Computed values

GeBi2Te4 [R-3m, No. 166], isolated sheet, 2-layer-thick film
functional: DFT-LDA
electron affinity: 4.36 eV

Bi3SbTe6 [Cm], sheet, 2 layers
functional: PBE+D3(BJ)
remark: doubtful
electron affinity: 4.42 eV

α-cristobalite SiO2 [P43212], (001) surface, 7.0 Å film
functional: PBE+rVV10L
electron affinity: 4.61 eV
expt.: SiO2 (phase not stated): electron affinity = 0.9 eV

rock-salt BaTe [Fm-3m], (110) surface, 19.7 Å film
functional: GGA-PBE
electron affinity: 1.81 eV
expt.: BaTe (cubic, Fm-3m): electron affinity = 1.43 eV (298 K)

ordered Hf0.5Ti0.5O2 [Pmn21, No. 31], (100) slab, 5.8 Å thick layer
functional: TPSS
electron affinity: 3.34 eV

Cs2GeCl6 [Fm-3m], (111) surface, 11.4 Å film
functional: LAK
electron affinity: 4.02 eV

CdZn2S3 [I-4m2, No. 119], (100) slab, 3.9 Å thick layer
functional: HSE06@PBE
electron affinity: 3.33 eV

In2TeSe [Cm], sheet, 2 layers
functional: PBEsol+D3
remark: doubtful
electron affinity: 4.28 eV

rocksalt yttrium(III) nitride, (001) slab, 12.3 Å thick layer
functional: DFT-LDA
electron affinity: 3.42 eV

GaAl2P3 [I-4m2, No. 119], (100) slab, 7.8 Å thick layer
functional: PBE+D3
electron affinity: 4.10 eV

ordered AlP0.5As0.5 [R3m, No. 160], (11-20) slab, 17.9 Å thick layer
functional: GGA-PBEsol
electron affinity: 4.51 eV

ZnAl2P2I2, isolated sheet
functional: optB88-vdW
remark: doubtful
electron affinity: 3.45 eV

thortveitite (scandium pyrosilicate), (110) slab, 10.3 Å thick layer
functional: GGA-PBEsol
electron affinity: 3.11 eV

half-Heusler ZrCoSb [F-43m], (110) surface, 8.6 Å film
functional: GGA-PBE
electron affinity: 3.88 eV

ordered Sn0.5Ge0.5O2 [Cmmm, No. 65], (010) slab, 13.1 Å thick layer
functional: HSE06@PBE
electron affinity: 6.28 eV

ordered AlP0.6As0.4 [Imm2, No. 44], (100) slab, 3.9 Å thick layer
functional: GGA-PBEsol
electron affinity: 3.81 eV

ordered Sc0.5Al0.5N [P4/mmm, No. 123], (110) slab, 6.4 Å thick layer
functional: HSEsol
electron affinity: 1.95 eV

α-stannous selenide, isolated sheet, 2-layer-thick film
functional: HSE06@PBE
electron affinity: 3.38 eV
expt.: SnSe (orthorhombic (GeS-type, Pnma)): electron affinity = 4.03 eV ((100) face, photoemission plus optical absorption)

Ga2Al3P3As2 [Imm2], (100) surface, 5.9 Å film
functional: PBE0@PBE
electron affinity: 4.53 eV

B2NP [R3m, No. 160], (11-20) slab, 5.8 Å thick layer
functional: HSE
electron affinity: 3.78 eV

AsSbSe2Te [R3m, No. 160], isolated sheet, 3-layer-thick film
functional: PBE+D3(BJ)
remark: doubtful
electron affinity: 4.91 eV

B1 aluminium nitride, (110) slab, 5.7 Å thick layer
functional: PBE+D3(BJ)
electron affinity: 3.79 eV
expt.: AlN (P63mc): electron affinity = 1.9 eV

diindium pentatelluride, isolated sheet
functional: r2SCAN+D3(BJ)
electron affinity: 3.84 eV

ordered Mg0.75Zn0.25O [R-3m, No. 166], (11-20) slab, 6.0 Å thick layer
functional: PBE+D3(BJ)
electron affinity: 3.03 eV

stannic sulfide [I-42d, No. 122], (110) slab, 10.2 Å thick layer
functional: GGA-PBEsol
electron affinity: 4.96 eV
expt.: SnS2 (P-3m1): electron affinity = 4.2 eV

antifluorite dipotassium monoxide [Fm-3m, No. 225], (110) slab, 6.7 Å thick layer
functional: PBE+D3(BJ)
electron affinity: 1.57 eV

ordered AlAs0.5Sb0.5 [R3m, No. 160], (11-20) slab, 6.3 Å thick layer
functional: HSE
electron affinity: 4.90 eV

RbCd4As3 [R-3m, No. 166], (11-20) slab, 4.5 Å thick layer
functional: GGA-PBE
electron affinity: 2.60 eV

hafnium(IV) oxide [Pca21, No. 29], (100) slab, 5.3 Å thick layer
functional: GGA-PBE
electron affinity: 3.06 eV
expt.: HfO2 (phase not stated): electron affinity = 2.5 eV

zinc-blende GaAs [F-43m], (110) surface, 6.1 Å film
functional: DFT-LDA
electron affinity: 4.78 eV
expt.: electron affinity = 4.07 eV (single crystal, (110) face, photoelectric threshold minus gap)

cadmium(II) telluride, (110) slab, 6.8 Å thick layer
functional: GGA-PBE
electron affinity: 3.82 eV
expt.: CdTe (cubic, F-43m): electron affinity = 4.28 eV

ordered Mg0.5Zn0.5O, (110) thin film, film thickness ~8 Å, {100}-oriented with respect to the parent cubic axes
functional: HSE06@PBE
electron affinity: 2.89 eV